Fe2Co3Ni3 [P4mm, no. 99] by EAM (force field) => bulk modulus B_0 160 GPa
Ta3SnS6 [P6_3/mcm, no. 193] by MACE-MPA-0 (machine-learned potential) => enthalpy of formation -1.03 eV/atom
tantalum monoarsenide [I4_1md, no. 109] by PBEsol => enthalpy of formation -0.60 eV/atom
Ti2GeSi3 [Aem2] by SCAN => N(E) within ~0.4 eV of E_F 0.712 states/eV per atom
Ba2SnZrO6 [P4/mmm, no. 123] by SevenNet-0 (machine-learned potential) => bulk modulus B_0 145 GPa
cubic boron monophosphide by PBEsol => average volume per atom 11.6 Å³ per atom [expt.: volume 11.77 Å³/atom (diffraction)]
ScGaO3 [P6_3/mmc, no. 194] by B3LYP => calculated direct gap E_g,dir 5.129 eV
Hf2ZrCN2 [Imm2, no. 44] by r2SCAN => average volume per atom 12.0 Å³ per atom